DFT results

## tetragonal CsSe4Tl2V [I-42m]
r²SCAN+SOC results
valence spin splitting: 10 meV
valence spin splitting coefficient α: 0.35 eV Å
conduction spin splitting: 3 meV
conduction spin splitting coefficient α: 0.08 eV Å

## Eckstrom–Adcock carbide (C3Fe7) [P63mc]
DFT-r2SCAN results
log moment slope with log volume: 0.71
hydrostatic bulk modulus: 245 GPa
experiment: bulk modulus = 186 GPa (hexagonal, ferromagnetic, 300 K, powder XRD in diamond-anvil cell)

## C32H28MnO10 [P-1]
r²SCAN+rVV10 shifted to the HSE06 gap results
refractive index at 589 nm (at 23° from a): 1.66
refractive index at 589 nm (at 26° from b): 1.99
refractive index at 589 nm (at 30° from c): 2.01

## monoclinic Fe2Mn [C2/m]
DFT-r2SCAN results
states at the Fermi level per eV per atom of its element (Mn 3d): 0.41
states at the Fermi level per eV per atom of its element (Fe 3d): 0.47

## CaAu6 [C2/c]
DFT-r2SCAN results
states at the Fermi level: 0.30 per eV per atom

## monoclinic Au2Cl3IRb6 [C2/m]
r²SCAN+rVV10 results
electrons per atom (filled shells, Rb 4p): 6.0
band centre from the valence band top (filled shells, Rb 4p): -9.87 eV
electrons per atom (filled shells, Au 5d): 10
band centre from the valence band top (filled shells, Au 5d): -1.09 eV
electrons per atom (filled shells, I 5p): 5.7
band centre from the valence band top (filled shells, I 5p): -1.04 eV

## tetragonal AuCl6CuK2 [I4/mmm]
r²SCAN+rVV10 results
calculated band gap: 0.1 eV

## monoclinic As2CrLiO7 [C2]
r²SCAN+U results
energy above hull: 0.0 meV/atom
density: 4.25 g/cm³